{"formula": "hexagonal zirconium monoxide", "sg": "P-62m, no. 189", "case": "(10-11) face, 7.8 Å film", "xc": "HSE12", "mean density of states in a window of roughly ±0.2 eV centred on E_F [states/eV per atom]": 0.159}
{"formula": "W2RuCuAl4", "sg": "Pmm2, no. 25", "case": "neutral copper-on-tungsten antisite (14-fold site), 32-atom cell", "xc": "DFT-PBEsol", "mean density of states in a window of roughly ±0.4 eV centred on E_F [states/eV per atom]": 0.466}
{"formula": "ordered BaAg2Sn0.5Ge1.5", "sg": "P-4m2, no. 115", "case": "neutral barium-site vacancy, 30-atom cell, from the pure elements", "xc": "SevenNet-l3i5 (machine-learned potential)", "formation enthalpy [eV]": 3.14}
{"formula": "Hf4NiSn", "sg": "P4/mcc, no. 124", "xc": "DFT-PBEsol", "second-order elastic constant C33 [GPa]": 182.9, "second-order elastic constant C44 [GPa]": 62.55, "Poisson's ratio (Voigt–Reuss–Hill average)": 0.341, "longitudinal wave speed c_L in a polycrystal [km/s]": 3.860, "transverse wave speed c_T in a polycrystalline solid [km/s]": 1.898, "Debye characteristic temperature from elastic data [K]": 235.1}
{"formula": "MnRuCoGa", "sg": "F-43m, no. 216", "case": "neutral ruthenium-on-cobalt antisite, 32-atom cell", "xc": "DFT-r2SCAN", "remark": "doubtful", "mean outward relaxation of the nearest neighbours around the defect [Å]": 0.045, "largest displacement of a host atom [Å]": 0.049}
{"formula": "La5Ni2Sb", "sg": "Fmmm, no. 69", "case": "bismuth atom occupying an antimony lattice site, 1 in 4", "xc": "SOGGA", "remark": "doubtful: it includes the strain energy of another functional's geometry", "substitution energy E_sub [eV]": 0.49}
{"formula": "TiNbWAl", "sg": "P4mm, no. 99", "case": "(110) face, 6.9 Å film", "xc": "r2SCAN+D3(BJ)-ATM", "mean density of states in a window of roughly ±0.2 eV centred on E_F [states/eV per atom]": 0.858}
{"formula": "AlNbC2", "sg": "R-3m", "case": "(11-20) surface, 4.7 Å film", "xc": "DFT-r2SCAN", "electron work function [eV]": 4.43}
{"formula": "MgTi", "sg": "P4/nmm, no. 129", "case": "manganese atom occupying a magnesium lattice site, 1 in 18", "xc": "r2SCAN+rVV10", "mean density of states in a window of roughly ±0.4 eV centred on E_F [states/eV per atom]": 0.610, "spin polarisation in the vicinity of the Fermi level [%]": -9.23, "maximum site-projected spin moment [μB]": 4.251}
{"formula": "YTe2", "sg": "P4/nmm", "case": "(100) surface, 19.7 Å film", "xc": "DFT-r2SCAN", "electron work function [eV]": 5.42}
{"formula": "MgRu2Al3", "sg": "P4/mmm, no. 123", "case": "copper atom occupying a magnesium lattice site, 1 in 9", "xc": "DFT-HSE06", "remark": "doubtful", "mean density of states in a window of roughly ±0.4 eV centred on E_F [states/eV per atom]": 0.180}
{"formula": "NbCl2I2", "sg": "Immm, no. 71", "case": "neutral iodine-site vacancy (site 2 of 2), 40-atom cell", "xc": "rVV10", "total spin magnetic moment of the cell [μB]": 1, "maximum site-projected spin moment [μB]": 0.131}
{"formula": "SrMnNiGe2", "sg": "I-4m2, no. 119", "xc": "DFT-PBEsol", "second-order elastic constant C13 [GPa]": 54.37, "second-order elastic constant C33 [GPa]": 113.1, "second-order elastic constant C44 [GPa]": 50.90, "maximum site-projected spin moment [μB]": 2.788, "Poisson's ratio (Voigt–Reuss–Hill average)": 0.254, "longitudinal wave speed c_L in a polycrystal [km/s]": 4.524}
{"formula": "Co7Ni5", "sg": "Pmm2", "case": "neutral Ni vacancy (next to 5 Co and 7 Ni), 36-atom cell, Ni-rich", "xc": "DFT-HSE06", "remark": "doubtful: it includes the strain energy of another functional's geometry", "formation enthalpy [eV]": 0.88}
{"formula": "wurtzite manganese telluride", "case": "(11-20) face, 4.4 Å film", "xc": "DFT-r2SCAN", "remark": "not the ground state", "ionization energy [eV]": 5.10, "measured": "MnTe (P63mc): ionisation energy = 5 eV (film, UPS work function plus XPS valence-band maximum)"}
{"formula": "Mg2Cd2S3Se", "sg": "Amm2", "xc": "DFT-PBEsol", "lattice constant a [Å]": 4.119, "unit cell dimension b [Å]": 8.253, "c [Å]": 11.51, "density [g/cm³]": 3.808, "mean nearest-neighbor separation [Å]": 2.485, "mean Cd–neighbor distance (4 nearest neighbors) [Å]": 2.553}
{"formula": "Pb3SnO6", "sg": "R-3", "case": "In substituting for Pb (site 1 of 2), 16.7% In", "xc": "DFT-PBEsol", "remark": "doubtful: the moment doesn't fit the electron count, so bands are partly filled on this k-mesh", "total spin magnetic moment of the cell [μB]": 0.591, "maximum site-projected spin moment [μB]": 0.065}
{"formula": "ScTe4", "sg": "P4/mcc", "xc": "HISS+SOC", "computed energy gap [eV]": 0.00}
{"formula": "Ag3Cu", "sg": "P-6m2, no. 187", "case": "(11-20) face, 8.4 Å film", "xc": "DFT-PBEsol", "γ_surf [J/m²]": 1.17}
{"formula": "PtZnCo7", "sg": "Imm2, no. 44", "xc": "DFT-PBEsol", "volume [Å3/atom]": 11.2}
{"formula": "NbMo11Al4", "sg": "I-42m, no. 121", "case": "neutral niobium-on-molybdenum antisite (site 1 of 3), 32-atom cell", "xc": "DFT-PBEsol", "mean density of states in a window of roughly ±0.4 eV centred on E_F [states/eV per atom]": 0.412}
{"formula": "Na2Li2ZrSO3", "sg": "Cm, no. 8", "xc": "DFT-HSE06", "computed energy gap [eV]": 3.08}
{"formula": "SrCuSF", "sg": "P4/nmm", "xc": "DFT-HSE06", "computed max. energy gap near E_F [eV]": 2.884, "computed HOMO-LUMO energy gap ΔE_HL [eV]": 2.884, "measured": "band gap = 3.1 eV"}
{"formula": "Zr3S", "sg": "P1, no. 1", "xc": "DFT-PBEsol", "mean density of states in a window of roughly ±0.4 eV centred on E_F [states/eV per atom]": 0.809}
{"formula": "Mg3PdAl3Sn2", "sg": "P-62m, no. 189", "xc": "vdW-DF3-opt2", "mean density of states in a window of roughly ±0.4 eV centred on E_F [states/eV per atom]": 0.290}
{"formula": "IrRhPd", "sg": "P-3m1, no. 164", "case": "(10-10) face, 7.0 Å film", "xc": "BEEF-vdW", "electron work function [eV]": 5.29}
{"formula": "BaAu2Sn", "sg": "P63/mmc", "xc": "DFT-r2SCAN", "mean density of states in a window of roughly ±0.4 eV centred on E_F [states/eV per atom]": 0.445}
{"formula": "Hf2ZrTaSe8", "sg": "Pm, no. 6", "case": "free-standing 2D crystal, 1 layer", "xc": "rev-vdW-DF2", "remark": "doubtful", "electron work function [eV]": 5.24}
{"formula": "Sb4Te3", "sg": "C2/m, no. 12", "case": "iodine atom occupying a tellurium lattice site (site 2 of 3), 1 in 18", "xc": "r2SCAN+D3(BJ)", "substitution energy E_sub [eV]": 0.01}
{"formula": "AsP", "sg": "R-3m, no. 166", "case": "free-standing 2D crystal, 2 layers", "xc": "PBEsol+D3", "CBM depth below vacuum [eV]": 4.40}
{"formula": "ordered In0.25Ga0.75Se", "sg": "Cm, no. 8", "case": "free-standing 2D crystal, 1 layer", "xc": "HISS", "remark": "doubtful", "ionization energy [eV]": 6.70}
{"formula": "CsNaPo", "sg": "P4/nmm", "case": "(100) surface, 13.4 Å film", "xc": "DFT-PBEsol", "γ_surf [J/m²]": 0.27}